Calculated properties

compound; symmetry; system; functional; remark; result; experimental value
Zn₃Zr; #221; -; PET-MAD-S 1.6 (machine-learned potential); -; "shear modulus (Hill average) 55.29 GPa; Young's modulus (Hill average) 140.8 GPa; elastic constant C11 152.8 GPa; elastic constant C12 78.80 GPa; elastic constant C44 72.40 GPa; Poisson's ratio (Hill average) 0.273"; -
CdSrF₄; #129; -; PET-MAD-S 1.6 (machine-learned potential); -; "shear modulus (Hill average) 25.71 GPa; Young's modulus (Hill average) 70.43 GPa; elastic constant C11 125.5 GPa; elastic constant C12 81.70 GPa; elastic constant C13 60.82 GPa; elastic constant C33 152.3 GPa"; -
Zn₂Cd₂S₃Se; #156; -; Stillinger-Weber (force field); -; "shear modulus (Hill average) 34.70 GPa; Young's modulus (Hill average) 90.45 GPa; elastic constant C11 128.3 GPa; elastic constant C12 52.01 GPa; elastic constant C13 49.75 GPa; elastic constant C33 129.9 GPa"; -
In2AlPAs2; I-4m2; on the lattice of In2GaPAs2; PET-OMat-S+D3(BJ) (machine-learned potential); -; "shear modulus (Hill average) 30.18 GPa; Young's modulus (Hill average) 77.81 GPa; elastic constant C11 109.2 GPa; elastic constant C12 26.80 GPa; elastic constant C13 48.32 GPa; elastic constant C33 87.70 GPa"; -
wurtzite AlSb; #186; on the lattice of GaSb; r²SCAN; -; "shear modulus (Hill average) 31.90 GPa; Young's modulus (Hill average) 81.72 GPa; elastic constant C11 109.4 GPa; elastic constant C12 43.58 GPa; elastic constant C13 31.41 GPa"; "unstrained AlSb (F-43m): shear modulus = 31.9 GPa; unstrained AlSb (zincblende, F-43m): Young's modulus = 79.4 GPa (isotropic polycrystal average)"
Hf2ZrWN4; P2/m; -; PET-OMat-S (machine-learned potential); -; "shear modulus (Hill average) 112.2 GPa; Young's modulus (Hill average) 296.8 GPa; Poisson's ratio (Hill average) 0.322; longitudinal speed of sound in a polycrystal 5.840 km/s; transverse speed of sound in a polycrystal 2.991 km/s; elastic Debye temperature 443.5 K"; -
Ni₂Pd₂SiGe₃; #6; -; SevenNet-0 (machine-learned potential); -; "shear modulus (Hill average) 26.63 GPa; Young's modulus (Hill average) 75.30 GPa; Poisson's ratio (Hill average) 0.414; longitudinal speed of sound in a polycrystal 4.717 km/s; transverse speed of sound in a polycrystal 1.810 km/s; elastic Debye temperature 249.4 K"; -
CuAu-ordered Ga2AsSb; P-4m2; -; PBE; doubtful; "shear modulus (Hill average) 28.93 GPa; Young's modulus (Hill average) 73.40 GPa; elastic constant C11 90.72 GPa; elastic constant C12 30.67 GPa; elastic constant C13 37.00 GPa; elastic constant C33 84.51 GPa"; -